First-principles data

Q: What does DFT-LDA give for Ba$_3$MgTa$_2$S$_9$ (barium magnesium tantalum sulfide) (P$\bar{3}$m1) (remark: doubtful: the gap is so narrow that the bands may be inverted)?
A: The electron effective mass is 0.24 m_e.

Task: estimate the rVV10 result for C$_7$H$_8$O$_2$S (P$\bar{1}$).
Answer: volume 9.5 Å³/atom
In experiments on it, the volume is 10.32 Å³/atom (293 K, diffraction).

Task: estimate the r2SCAN meta-GGA result for CN (Pnnm) (at 16 GPa).
Answer: hole mass (harmonic mean over directions) 0.661 m_e

Task: estimate the r2SCAN meta-GGA result for Ba4TiSn2RuO12 (R-3m).
Answer: hole mass (harmonic mean over directions) 3.294 m_e and largest spin moment on one atom 1.473 μB

Q: What does rSCAN give for Y3GeC (Pm-3m) (on the lattice of Y3SnC)?
A: The theoretical band gap is 0.00 eV.

Q: What does GGA-PBEsol give for Nb$_6$FeBi$_2$ intermetallic (P$\bar{6}$2m)?
A: The density of states within about 0.2 eV of the Fermi level is 0.780 states/eV per atom.

Task: estimate the r2SCAN+rVV10 result for CoSnBi intermetallic (R$\bar{3}$m) (remark: doubtful: it includes the strain energy of another functional's geometry).
Answer: formation energy 0.18 eV/atom

Task: estimate the GGA-PBEsol result for zinc-blende SiGe (-1.2% uniaxial strain along [001]) (remark: doubtful: the gap is so narrow that the bands may be inverted).
Answer: hole mass (harmonic mean over directions) 0.159 m_e